First-principles data

formula & symmetry & system & method & remark & result & observed \\
\hline
Heusler FeCo$_2$In & Fm$\bar{3}$m & +1% uniaxial strain along [111] & PBE & - & net moment 1.28 μB per atom & - \\
CsBrF & I4/mmm & +0.75% biaxial strain in the (001) plane & PBEsol & - & strain normal to the (001) plane -0.335 % & - \\
ordered Zr$_{0.5}$Ti$_{0.5}$N & P4/mmm & - & LAK & doubtful: it includes the strain energy of another functional's geometry & energy of formation -1.73 eV per atom & - \\
In$_5$Al$_2$P$_2$As$_5$ & R3m & +2% uniaxial strain along [0001], other dimensions held & PBEsol & doubtful: the gap is so narrow that the bands may be crossed or inverted & calculated smallest direct gap 0.024 eV & - \\
ordered Hf$_{0.75}$Zr$_{0.25}$O$_2$ & Cmmm & - & optB88-vdW & doubtful & hole mass (harmonic mean over directions) 0.735 m_e & - \\
NbSe$_2$ & - & nanosheet & PET-MAD-S 1.6 (machine-learned potential) & without LO-TO splitting & top optical phonon 277 cm⁻¹ & - \\
AsI$_3$ & R$\bar{3}$ & +1.6% uniaxial strain along [1-100] & PBEsol+D3(BJ) & doubtful & hole mass (harmonic mean over directions) 1.196 m_e & - \\
PdTe2 & P-3m1 & -3% biaxial strain in the (0001) plane, other dimensions held & PBEsol & - & lowest optical phonon at the zone centre (negative if imaginary) 96.35 cm⁻¹ & - \\
beta-Zn$_2$V$_2$O$_7$ & - & - & GW (G₀W₀@PBE) & - & calculated smallest direct gap 3.889 eV & - \\
V$_2$O$_3$F & C2/m & - & PBE+U & - & net moment 0.50 μB per atom & - \\
LaAgOS & P4/nmm & - & PET-MAD-S 1.6 (machine-learned potential) & - & volume 18.7 Å³ per atom & volume = 18.53 Å³/atom (diffraction) \\
Cu3Au-type Ni$_3$Mn & - & +1% biaxial strain in the (111) plane & PBEsol & - & density of states within about 0.2 eV of the Fermi level 1.113 states/eV per atom; spin polarisation near the Fermi level 8.33 %; largest spin moment on one atom 3.097 μB; energy relative to the unstrained cell 2.842 meV/atom; mean in-plane stress, positive in tension 4.278 GPa & unstrained Ni3Mn (Pm-3m): ordered moment = 3.2 μB (for Mn, ordered alloy) \\
ordered SnS$_{1.25}$Se$_{0.75}$ & P3m1 & -1.5% biaxial strain in the (0001) plane & PBE+D3(BJ) & - & lattice constant a 3.674 Å; lattice constant c 23.93 Å; density 5.178 g/cm³; mean distance to the nearest neighbour 2.619 Å; shortest distance from S to its first shell of neighbours 2.583 Å; longest distance from S to its first shell of neighbours 2.589 Å & - \\
Cu$_5$NiO$_8$ & R$\bar{3}$m & - & MACE-MPA-0 (machine-learned potential) & - & volume 10.2 Å³ per atom & - \\
Co$_3$Pd & P$\bar{6}$m2 & - & PET-OMat-S (machine-learned potential) & - & volume 12.1 Å³ per atom & - \\
Mn$_3$Fe$_2$RuAs$_3$ & Amm2 & +0.8% uniaxial strain along [100] & PBE & - & longest distance from Mn to its first shell of neighbours 2.882 Å; mean transverse strain -0.344 % & - \\